Simulation summary

## ZrPt2In5 in I4/mmm
PET-OMat-S (machine-learned potential) results
lowest zone-centre optic mode frequency (negative when imaginary): 49.40 1/cm

## RbCuScF₆ in P312
SevenNet-l3i5 (machine-learned potential) results
lowest zone-centre optic mode frequency (negative when imaginary): -175.2 1/cm

## Sr₂HgPBi in P2₁/m
MACE-MPA-0 (machine-learned potential) results
lowest zone-centre optic mode frequency (negative when imaginary): 29.91 1/cm

## NbMoRuCu in F-43m
PET-OMat-S (machine-learned potential) results
lowest zone-centre optic mode frequency (negative when imaginary): 121.1 1/cm

## CO2 in P42/mnm, at 6 GPa
rVV10 results
lowest zone-centre optic mode frequency (negative when imaginary): 158.7 1/cm

## TiRu₄Al₃ in P4/mmm
PET-OMat-S (machine-learned potential) results
lowest zone-centre optic mode frequency (negative when imaginary): 117.9 1/cm

## NiAuAl₄ in P3m1
PET-OMat-S (machine-learned potential) results
lowest zone-centre optic mode frequency (negative when imaginary): 60.17 1/cm

## BaTi₂TlO₆ in Cm
SevenNet-l3i5 (machine-learned potential) results
lowest zone-centre optic mode frequency (negative when imaginary): 56.94 1/cm

## KMgAsO₄ in I-4
SevenNet-0 (machine-learned potential) results
lowest zone-centre optic mode frequency (negative when imaginary): 83.14 1/cm

## Zr₂TiS₄Se₂ in P3m1
PET-MAD-S 1.6+D3(BJ) (machine-learned potential) results
lowest zone-centre optic mode frequency (negative when imaginary): 20.92 1/cm

## Ca₃PbSe₄ in P4/mmm
MACE-MPA-0 (machine-learned potential) results
lowest zone-centre optic mode frequency (negative when imaginary): 38.23 1/cm

## Pd₅Mg in C2/m
EAM (force field) results
lowest zone-centre optic mode frequency (negative when imaginary): 72.73 1/cm

## La₄Ag₂MgGa in R-3m
PET-OMat-S (machine-learned potential) results
lowest zone-centre optic mode frequency (negative when imaginary): 35.28 1/cm

## C6H2Cl2O4 in P21/c, at 1.5 GPa
PET-OMat-S+D3(BJ) (machine-learned potential) results
lowest zone-centre optic mode frequency (negative when imaginary): 76.29 1/cm

## CoPt₄Ni₂Cu in P4mm
r²SCAN results
lowest zone-centre optic mode frequency (negative when imaginary): 52.80 1/cm

## elemental silicon in C2/m
r²SCAN results
lowest zone-centre optic mode frequency (negative when imaginary): 96.41 1/cm

## lutetium disilicate in Fd-3m
MACE-MPA-0 (machine-learned potential) results
lowest zone-centre optic mode frequency (negative when imaginary): 33.13 1/cm

## chromium diarsenide in P6₃/mmc
GGA-PBEsol results
lowest zone-centre optic mode frequency (negative when imaginary): 65.16 1/cm

## Ga₃InN₂As₂ in Pm
MACE-MPA-0 (machine-learned potential) results
lowest zone-centre optic mode frequency (negative when imaginary): 64.07 1/cm

## NbZnGa in P6₃/mmc
GGA-PBEsol results
lowest zone-centre optic mode frequency (negative when imaginary): 84.81 1/cm

## Eu2Zn2GeSn in P-6m2
HSE results
remark: doubtful: it relaxed to a cell whose proportions differ from the given one's by over 8%
lowest zone-centre optic mode frequency (negative when imaginary): 51.53 1/cm

## MnFe₅Al₄ in P4/mmm
MACE-MPA-0 (machine-learned potential) results
lowest zone-centre optic mode frequency (negative when imaginary): 98.80 1/cm

## MnFe₂Co₄Ni₂ in P3m1
GGA-PBEsol results
remark: doubtful
lowest zone-centre optic mode frequency (negative when imaginary): 49.90 1/cm

## K₂TeF₂Cl₄ in I4/mmm
SevenNet-l3i5 (machine-learned potential) results
lowest zone-centre optic mode frequency (negative when imaginary): -52.50 1/cm

## 6H-ZnS in P63mc
GGA-PBEsol results
lowest zone-centre optic mode frequency (negative when imaginary): 42.92 1/cm
average high-frequency dielectric constant: 6.041
n_avg (long-wavelength limit, mean over directions): 2.458
signed birefringence (n_ε − n_ω): 0.008
experiment: ZnS (F-43m): electronic permittivity = 5.13; ZnS (phase not stated): refractive index = 2.4 (at 532 nm); ZnS (wurtzite, P63mc): size of the birefringence = 0.02

## CoPt3Al12 in P4/mmm
PET-OMat-S (machine-learned potential) results
lowest zone-centre optic mode frequency (negative when imaginary): 31.38 1/cm

## C₂H₉N₄Te₄P in Cc, at 2.5 GPa
PET-OMat-S+D3(BJ) (machine-learned potential) results
lowest zone-centre optic mode frequency (negative when imaginary): 19.97 1/cm

## VPdCoNi in Pmmm
LDA results
lowest zone-centre optic mode frequency (negative when imaginary): 60.40 1/cm

## Sc4SnSe3 in Cmmm
HISS results
lowest zone-centre optic mode frequency (negative when imaginary): 81.57 1/cm

## LiIrF₆ in R-3m
SevenNet-0 (machine-learned potential) results
lowest zone-centre optic mode frequency (negative when imaginary): -239.9 1/cm

## CdMgSeTe in R3m
SG4 results
lowest zone-centre optic mode frequency (negative when imaginary): 36.06 1/cm

## Zr₄N₂O₅ in I4cm, +1% biaxial strain in the (110) plane
r²SCAN results
lowest zone-centre optic mode frequency (negative when imaginary): 117.7 1/cm
average high-frequency dielectric constant: 5.983
n_avg (long-wavelength limit, mean over directions): 2.446